[AM05] Cu3LiSi2 [P-3m1, #164]: cell volume per atom = 14.0 Å^3/atom
[DFT-r2SCAN] WVN2 [P3m1]: cell volume per atom = 11.2 Å^3/atom
[PBE+U] Li6CuVF12 [R-3]: a-axis lattice constant = 8.650 Å, c lattice constant = 10.18 Å
[RPBE+D3] ordered Sn0.5Ge0.25Si0.25O2 [P2, #3] (remark: doubtful: it includes the strain energy of another functional's geometry): ΔEf = -1.76 eV per atom
[DFT-PBEsol] ZnMnTe2 [P-3m1, #164] (remark: not the ground state): mass per unit volume = 6.903 g/cm³, avg. NN distance rNN = 2.819 Å, a-axis lattice constant = 4.024 Å, c lattice constant = 6.440 Å, average distance from the Te site to its 6 nearest neighbors = 2.827 Å
[SevenNet-l3i5 (machine-learned potential)] ordered Cd0.5Zn0.5O [P3m1, #156]: B0 = 110 GPa
[HSE06@PBE] TaLa3O7 [Cmmm, #65], biaxial ε∥ = +1%, (001) plane: calculated lowest direct band-gap energy E_dir = 5.504 eV [experiment: unstrained TaLa3O7 (orthorhombic weberite, Cmcm): band gap 4.6 eV]
[DFT (LDA)] ordered Ga0.5Al0.5As0.5Sb0.5 [P3m1, #156], biaxial ε∥ = +0.8%, (0001) plane: cell volume per atom = 25.4 Å^3/atom
[MS2] ordered Hf0.5Zr0.5N [P3m1, #156] (remark: doubtful: it includes the strain energy of another functional's geometry): ΔEf = -1.83 eV per atom
[GW (G₀W₀@PBE)] zincblende GaSb [F-43m, #216], uniaxially strained by -1.6% along [001]: calculated lowest direct band-gap energy E_dir = 0.982 eV [experiment: unstrained GaSb (cubic, F-43m): band gap 0.7 eV (300 K)]
[TPSS] SnGe2O6 [C2, #5], biaxial ε∥ = +2%, (010) plane (remark: doubtful): hole effective mass mh* harmonically averaged over directions = 5.745 mₑ
[DFT-PBEsol] InTi2C [P63/mmc, #194], biaxial ε∥ = -0.75%, (11-20) plane: average DOS within approximately ±0.2 eV of the Fermi level = 0.306 states/eV per atom, E_strained − E_unstrained = 1.746 meV per atom, mean in-plane normal stress in the tension-positive convention = -2.430 GPa
[optB86b-vdW] galena (PbS) [Fm-3m, #225], shear strain of +2.4% between the [001] and [110] directions (remark: without LO-TO splitting): maximum zone-center phonon frequency (no LO-TO splitting) = 88 cm-1 [experiment: unstrained PbS (Fm-3m): highest zone-centre phonon 65.04 cm⁻¹ (300 K, zone-centre TO phonon)]
[DFT-r2SCAN] ordered Zr0.5Ti0.5N [R-3m, #166]: ΔEf = -1.93 eV per atom
[DFT-r2SCAN] ordered Hf0.5Ti0.5O2 [C2/m, #12], +4.5% (001) biaxial strain, out-of-plane dimension fixed (remark: doubtful): hole effective mass mh* harmonically averaged over directions = 3.683 mₑ
[HSE06@PBE] ordered W0.5Mo0.5O3 [P21, #4]: calculated lowest direct band-gap energy E_dir = 3.071 eV
[DFT-PBEsol] Mo3WNb3 [R3m, #160], +3% (0001) biaxial strain, out-of-plane dimension fixed: average DOS within approximately ±0.2 eV of the Fermi level = 0.835 states/eV per atom, E_strained − E_unstrained = 38.97 meV per atom, mean in-plane normal stress in the tension-positive convention = 12.23 GPa
[DFT-PBE] CuAlO2 [P4mm]: average DOS within approximately ±0.2 eV of the Fermi level = 0.289 states/eV per atom, average Fermi velocity = 1.735 10⁵ m/s
[DFT-PBE] ordered Si3.5Ge1.5C2 [R3m, #160], biaxial ε∥ = -0.75%, (0001) plane: average DOS within approximately ±0.4 eV of the Fermi level = 0.236 states/eV per atom, E_strained − E_unstrained = 1.232 meV per atom, mean in-plane normal stress in the tension-positive convention = -1.601 GPa
[DFT-PBE] 1T-PdTe2: a-axis lattice constant = 4.092 Å, c lattice constant = 5.196 Å, mass per unit volume = 7.971 g/cm³, avg. NN distance rNN = 2.729 Å, shortest center-to-vertex distance in the Pd coordination polyhedron = 2.729 Å, longest Pd–neighbour distance in the first coordination sphere = 2.729 Å [experiment: a = 4.037, c = 5.126 Å (Cd(OH)2 type, 293 K, X-ray powder diffraction), density 8.29 g/cm³ (CdI2 type, polycrystal)]
[AM05] Cd2SbCl [R-3m, #166], in the Cd2AsCl lattice: average DOS within approximately ±0.2 eV of the Fermi level = 0.277 states/eV per atom, average Fermi velocity = 7.402 10⁵ m/s
[PET-OMat-S (machine-learned potential)] ordered Zr0.25Ti0.75Si0.75Ge0.25 [Pm, #6], biaxial ε∥ = -1.6%, (001) plane: E_strained − E_unstrained = 6.474 meV per atom, mean in-plane normal stress in the tension-positive convention = -4.100 GPa
[DFT-PBEsol] CoMnB [Pnma, #62] (remark: not the ground state): average DOS within approximately ±0.4 eV of the Fermi level = 0.892 states/eV per atom, spin polarization ratio near the Fermi energy = 17.23 %, maximum site-projected spin moment = 1.205 μB
[DFT-PBEsol] IrRu3GeSi3 [R3], at 4.5 GPa: average DOS within approximately ±0.2 eV of the Fermi level = 0.632 states/eV per atom